Simulation summary

Formula, Symmetry, Method, Volume [Å³ per atom], experiment
TlI (thallium iodide), P63/mmc, r2SCAN, 44, TlI (Pm-3m): volume = 36.99 Å³/atom (diffraction)
VReO6, Pc, r²SCAN+rVV10, 12, -